ScGeSbTe4 (P1)
functional: DFT (PBEsol)
a-axis lattice constant: 5.914 Å
unit-cell parameter b: 7.268 Å
lattice parameter c: 11.06 Å

Ca2Ir2GaSi (P4mm)
functional: optB88-vdW
near-Fermi-level density of states (DOS, window half-width ≈ 0.4 eV): 0.407 states/eV per atom

CaAuIn2(010) surface (Cmcm), film thickness 10.8 Å
functional: hybrid DFT (HSE06)
computed band gap: 0.00 eV
experiment: bulk CaAuIn2 (Cmcm): band gap 0 eV (metallic, no gap)

Cd2ZnS2Te(010) surface (Cm), film thickness 4.1 Å
functional: r2SCAN+SOC
electron affinity (EA): 3.35 eV

LaCoIr (Imma), Pt replacing Co (Pt_{Co}), 25% Pt-doped
functional: DFT (PBEsol)
near-Fermi-level density of states (DOS, window half-width ≈ 0.4 eV): 0.968 states/eV per atom

Sb6S2Te7 (C2/m), I substituting for Te (site 2 of 4), 1 in 21
functional: BEEF-vdW
computed E_gap (HOMO-LUMO): 0.000 eV

In3Al3As4Sb2 (Cm), neutral vacancy on the As sublattice (V_{As}) (site 4 of 4), 36-atom cell, μ_i = μ_i(pure element)
functional: hybrid DFT (HSE06)
remark: doubtful: it includes the strain energy of another functional's geometry
ΔE_f: 3.14 eV

LiVO2 (I4_1/amd), neutral interstitial Li (Li_{i}), 32-atom cell, μ_i = μ_i(pure element)
functional: WC
remark: doubtful: it includes the strain energy of another functional's geometry
ΔE_f: 1.60 eV

Co5Pt7 (Cm)
functional: DFT (PBEsol)
near-Fermi-level density of states (DOS, window half-width ≈ 0.4 eV): 1.112 states/eV per atom
spin polarization P close to the Fermi level: -40.20 %
maximum site-projected spin moment: 1.885 μ_B

Ta2Nb3CN4 (P-6m2), Se replacing N (Se_{N}) (next to 3 Nb and 3 Ta), substitution level 1/16
functional: SevenNet-0 (machine-learned potential)
ΔE_sub: 3.69 eV

mercuric sulfide (HgS) (Pnma)
functional: HSE06+D3(BJ)
hole eff. mass (directional harmonic avg.): 0.715 m₀

Pt3PdCo2Si6 (Pmm2)
functional: DFT (PBEsol)
E_form: -0.61 eV atom⁻¹

Ni3Pt4In (Pmmm)
functional: DFT (r2SCAN)
volume: 14.2 A^3/atom

BaCuAs (I41md), S substituting for As, 1 in 10
functional: DFT (PBEsol)
ΔE_sub: -0.64 eV

Mn2GeI6 (P-31m), 2D sheet, 2-layer
functional: r2SCAN+rVV10
remark: not the ground state
average nearest-neighbour interatomic distance: 2.914 Å
vertical distance between the top and bottom atoms: 10.21 Å
average layer-to-layer distance: 6.856 Å

ScTe4, (100) slab, thickness of about 13 Å, with substitution of the outermost Te by S
functional: DFT (PBEsol)
computed band gap: 0.00 eV

Al3Sb2As (Cmcm)
functional: DFT (r2SCAN)
volume: 21.6 A^3/atom

Pd2NiSi4 (C2/m)
functional: DFT (r2SCAN)
a-axis lattice constant: 6.414 Å
unit-cell parameter b: 3.721 Å
lattice parameter c: 8.938 Å
crystal density: 6.156 g/cm³
average nearest-neighbour interatomic distance: 2.392 Å
average nearest-neighbor distance around Si (CN = 6): 2.487 Å

AlGaTe2 (Cm)
functional: r2SCAN+D3(BJ)
computed band gap: 0.96 eV

Hf4CuP(101) surface (P4/mcc), film thickness 6.0 Å
functional: DFT (r2SCAN)
average nearest-neighbour interatomic distance: 2.642 Å
film thickness measured between the outermost atomic centers: 4.548 Å
min. internuclear distance: 2.565 Å

SnSeTe(100) surface (C2/m), film thickness 11.6 Å
functional: hybrid DFT (HSE06)
computed band gap: 0.00 eV

Ruddlesden–Popper Sr4Cr3O10
functional: DFT (r2SCAN)
remark: not the ground state
maximum site-projected spin moment: 1.816 μ_B

SrAuAg (Pnma), (110) surface, 6.0 Å film
functional: SG4
near-Fermi-level density of states (DOS, window half-width ≈ 0.2 eV): 0.317 states/eV per atom

KNCO (R3m), Ge replacing N (Ge_{N}), substitution level 1/16
functional: DFT (r2SCAN)
remark: doubtful: it includes the strain energy of another functional's geometry
ΔE_sub: 4.25 eV

tetragonal barium peroxide (I4/mmm)
functional: DFT (r2SCAN)
computed band gap: 2.74 eV

Co7Ni2 (P-31m)
functional: DFT (r2SCAN)
computed band gap: 0.00 eV

SrAgO2 (P4/mmm), S replacing O (S_{O}), substitution level 1/16
functional: DFT (r2SCAN)
remark: doubtful
near-Fermi-level density of states (DOS, window half-width ≈ 0.4 eV): 0.153 states/eV per atom

LiYS2(110) surface (I4_1/amd), film thickness 9.5 Å
functional: hybrid DFT (HSE06)
computed min. direct gap: 2.668 eV

1T-tin(IV) selenide (P-3m1), Cu replacing Sn (Cu_{Sn}), substitution level 1/9
functional: DD-PBE0
remark: doubtful
computed E_gap (HOMO-LUMO): 0.180 eV

La2Ag3Cu2 (C2/m), Au replacing Ag (Au_{Ag}) (11-fold site), substitution level 1/12
functional: DFT (r2SCAN)
ΔE_sub: -0.87 eV

CaMg5P4 (P-3m1)
functional: PET-MAD-S 1.6+D3(BJ) (machine-learned potential)
Voigt–Reuss–Hill shear modulus: 42.02 GPa
Hill Young's modulus E_H: 103.3 GPa
C11: 130.4 GPa
C12: 45.99 GPa
C13: 30.18 GPa
C33: 106.2 GPa

Cu2ZnHfS4 (P-42m)
functional: BLYP
E_form: -0.89 eV atom⁻¹